Calculated properties

LDA+U predicts that lithium metavanadate (space group No. 148) has a volume of 9.3 Å³ per atom.
DFT (r2SCAN) gives LiZrPtIn (space group No. 129) a density of 9.177 g/cm³, a mean distance to the nearest neighbour of 2.749 Å, a lattice constant a of 4.835 Å, a lattice constant c of 6.317 Å and a mean distance from the Pt site to its 14 nearest neighbours of 3.096 Å.
MACE-MPA-0 (machine-learned potential) gives Sc8Te3Se (space group No. 38) a formation energy of -0.82 eV per atom.
N12 predicts that Mg2Ni8ZnAu (space group P-4m2) has a density of states within about 0.4 eV of the Fermi level of 0.921 states/eV per atom.
OFR2 gives MnRhPtNi (space group Pmmm) (remark: doubtful: it includes the strain energy of another functional's geometry) a formation energy of -0.23 eV per atom.
DFT (PBEsol) predicts that Pb3SnSe2Te2 (space group No. 160) has a volume of 30.3 Å³ per atom.
DFT (PBEsol) gives UIrSi (space group Pnma) (+1.5% biaxial strain in the (001) plane) a longest distance from U to its first shell of neighbours of 3.429 Å and a strain normal to the (001) plane of -1.790 %.
r2SCANh gives InGaMgO4 (space group No. 160) a calculated smallest direct gap of 3.666 eV.
PET-MAD-S 1.6 (machine-learned potential) predicts that Hf3Ti2In3 (space group No. 71) (+3.6% shear strain between [001] and [100]) has an energy relative to the unstrained cell of 4.717 meV/atom and a shear stress of 2.099 GPa.
PBEsol+DMFT predicts that Nb2MnCu9 (space group No. 123) (remark: not the ground state) has a largest lasting moment of a d shell in the paramagnet of 3.613 μB and a largest instantaneous moment of a d shell of 3.719 μB.
DFT (r2SCAN) gives CsZn4As3 (space group No. 123) a volume of 23.3 Å³ per atom. Measurements on it find a volume of 23.08 Å³/atom (200 K, diffraction).
DFT (r2SCAN) gives ZrTiVN3 (space group No. 156) (-4.5% biaxial strain in the (11-20) plane, other dimensions held) a density of states within about 0.2 eV of the Fermi level of 0.463 states/eV per atom, an energy relative to the unstrained cell of 99.14 meV/atom and a mean in-plane stress, positive in tension of -38.34 GPa.
rev-vdW-DF2 predicts that Pd4Te3SeCl8 (space group No. 8) has a mean electron effective mass of 0.73 electron masses.
DFT (PBEsol) predicts that cobalt metagermanate (space group No. 155) (spins alternating (10-10) planes) has a density of states within about 0.4 eV of the Fermi level of 0.550 states/eV per atom, a largest spin moment on one atom of 2.399 μB and an energy relative to the ferromagnetic start of -20.26 meV per Co atom. When CoGeO3 (C2/c) is measured, the ordered moment is 2.86 μB (single crystal, for Co, 3 K, single-crystal neutron diffraction).
DFT (r2SCAN) gives Ti2NbVSi4 (space group No. 47) a lattice constant a of 3.517 Å, a lattice constant b of 4.382 Å, a lattice constant c of 7.465 Å, a density of 5.080 g/cm³, a mean distance to the nearest neighbour of 2.543 Å and a shortest distance from Si to its first shell of neighbours of 2.519 Å.
DFT (r2SCAN) predicts that Li3NbO8 (space group I-42m) has a shear modulus (Hill average) of 30.62 GPa, a Young's modulus (Hill average) of 77.78 GPa, an elastic constant C11 of 145.3 GPa, an elastic constant C12 of 23.83 GPa and an elastic constant C13 of 26.25 GPa.